Computed values

According to PBEsol, Sn incorporated on the Ga sublattice (site 1 of 2) in InGaAlP3 in #5 (1 in 6) has an a-axis lattice constant of 5.638 Å, a unit-cell parameter b of 16.83 Å, a c of 5.622 Å, an average nearest-neighbor distance at the 4-coordinate dopant site of 2.538 Å and a volume change per atom of 1.682 %. According to LDA, a zinc-blende GaSb(110) slab (4.3 Å film) has a calculated lowest direct bandgap of 1.225 eV. When bulk GaSb (F-43m) is measured, the band gap is 0.67 eV. According to PBE+D3(BJ), an ultrathin sheet of HfSSe in #10 (1 layer) has a calculated lowest direct bandgap of 0.673 eV. At the PBE+D4 level, the (0001) surface of 4H-Cu in P63/mmc (6.3 Å film) (remark: doubtful: it includes the strain energy of another functional's geometry) shows a surface formation energy of 1.96 J m⁻². Experiment gives Cu (Fm-3m) a mean surface energy of 1.7 J/m² (approximate, solid-vapour). At the PBE level, ZrTi3N4 in #123 shows a density of states within about 0.2 eV of the Fermi energy of 0.406 states/eV per atom. According to SevenNet-l3i5 (machine-learned potential), RhCuF8 in #44 has a softest optical mode frequency at q = 0 (negative if unstable) of 53.66 cm^-1. At the PBEsol level, La2Mg7Cd in C222 (remark: doubtful: the cell and its end members may not have kept one structure) shows an energy relative to the composition-weighted average of LaCd4 and LaMg4 in their I4/mmm forms of -10.20 meV per atom. At the PBE level, an ultrathin sheet of TaVMoO8 shows a formation energy of -2.24 eV atom⁻¹.